1. Si2GeN4 [P21/m], +2% uniaxial strain along [100]: DFT-LDA (remark: doubtful) electron effective mass m* 0.54 m₀
2. AlGaInP3 [P3m1]: revTPSS electron effective mass m* 0.12 m₀
3. Ca6O4SeS [P-3m1]: DFT (PBEsol) electron effective mass m* 0.47 m₀
4. Ga2CdS4 [Fd-3m], -2.4% uniaxial strain along [001]: DFT (r2SCAN) electron effective mass m* 0.46 m₀; vs experimental value: unstrained Ga2CdS4 (I-4): electron mass 0.21 m_e (single crystal, along c, 10 K, analysis of measured exciton spectra)
5. InS [C2/m]: PBE+D3(BJ) electron effective mass m* 0.28 m₀; vs experimental value: InS (orthorhombic, Pnnm): electron mass 0.4 m_e
6. GeSiO4 [P21], -1.6% biaxial strain in the (001) plane: DFT (PBEsol) electron effective mass m* 0.55 m₀
7. InSc2Y2N5 [C2/m]: SCAN electron effective mass m* 0.37 m₀
8. alpha-NaVO3 [C2/c], -1% biaxial strain in the (001) plane: DFT (PBE) (remark: doubtful) electron effective mass m* 5.39 m₀
9. InScN2 [R-3m]: DFT (PBEsol) electron effective mass m* 0.69 m₀
10. ZnSc2S2Se2 [Cmm2]: DFT (PBE) electron effective mass m* 0.40 m₀
11. Mo4S7Se [P3m1], at 3 GPa: optB88-vdW electron effective mass m* 0.58 m₀
12. HgSr2B2O6 [R-3m]: LAK electron effective mass m* 0.39 m₀